DFT results

orthorhombic BiCrO3 by PBEsol+DMFT at 600 K, paramagnetic → max. local √⟨m_z²⟩ (DMFT) 3.04 Bohr magnetons, max. long-lived local moment m_z (DMFT, PM phase) 2.9 Bohr magnetons, E_g (DMFT, paramagnetic) 2.5 eV [experiment: BiCrO3 (monoclinic distorted perovskite, C2/c): band gap = 1.4 eV (powder, soft X-ray emission and absorption)]
PdCrF6 (No. 148) by r2SCAN+U → mean atomic volume 12.0 Å³ per atom
CaPtZn (Pnma) by r2SCAN → E_form -0.86 eV atom⁻¹
ErBi (Fm-3m) by r2SCAN+rVV10 → ρ_calc 10.37 g/cc, energy relative to competing phases -311 meV/atom, DOS at E_F 0.12 per eV per atom
Ti2MnCo (No. 225), no spin by r2SCAN → mean atomic volume 12.8 Å³ per atom
Ag2MnO4Cl (P4/nmm) by r2SCAN+rVV10 → E_form -0.92 eV atom⁻¹
BaZr(BO3)2 (P-31c) by r2SCAN → magnetization M 0.00 μB/atom
NaLuO2 (Fd-3m) by r2SCAN+rVV10 → ρ_calc 7.44 g/cc, energy relative to competing phases 6 meV/atom, atomization energy per atom 5.96 eV atom⁻¹
Li2Mg5Ni3O10 (No. 2), compare: mixture by LDA → V_LDA 8.53 Å³ per atom, LDA formation energy -2.204 eV atom⁻¹, highest LDA on-site magnetic moment 0.83 Bohr magnetons
CaMnF5 (No. 15) by r2SCAN+U → maximum on-site magnetic moment 3.25 Bohr magnetons, net magnetization 0.00 T, FM stabilisation energy against the most favourable competing order -20 meV per magnetic atom
rhombohedral LaCuO3 by r2SCAN → E_form -2.27 eV atom⁻¹
Rb2Ti5O8N2 (No. 8) by r2SCAN+rVV10 → E_form -2.81 eV atom⁻¹
MnPdAl (No. 194) by r2SCAN → E_form -0.61 eV atom⁻¹
RbBa2Cr2F11 (No. 139) by r2SCAN+U+rVV10 → E_form -3.55 eV atom⁻¹
UHfTa2C4 (P63/mmc) by r2SCAN → magnetization M 0.00 μB/atom
NaAgFe2Se4 (I-4) by r2SCAN+rVV10 → calculated band gap E_g 0.69 eV
collapsed tetragonal CaFe2As2 (I4/mmm), no spin by r2SCAN → mean atomic volume 16.2 Å³ per atom
CaCu(CO3)2 (No. 2) by r2SCAN → maximum on-site magnetic moment 0.71 Bohr magnetons, net magnetization 0.11 T, FM stabilisation energy against the most favourable competing order 0.0 meV per magnetic atom
Sr3Fe2AlO8 (No. 47) by r2SCAN → ρ_calc 5.20 g/cc, energy relative to competing phases 59 meV/atom, atomization energy per atom 5.52 eV atom⁻¹, DOS at E_F 0.12 per eV per atom
Ba3Bi2TeO9 (No. 165) by r2SCAN → calculated band gap E_g 2.61 eV
Li2Rh (No. 225) by r2SCAN → mean atomic volume 15.8 Å³ per atom
NaLi2Ba3F9 (No. 194) by r2SCAN → magnetization M 0.00 μB/atom
MoO3-II (P21/m) by r2SCANh → calculated min. direct gap 4.17 eV, ρ_calc 4.61 g/cc, energy relative to competing phases 25 meV/atom [experiment: MoO3 (Pnma): density = 4.696 g/cm³ (299 K); MoO3 (orthorhombic alpha-MoO3, Pnma): smallest direct gap = 3.2 eV (nanostructure, diffuse reflectance spectroscopy)]
NiCr2S4 (No. 12) by PBE → mean atomic volume 15.3 Å³ per atom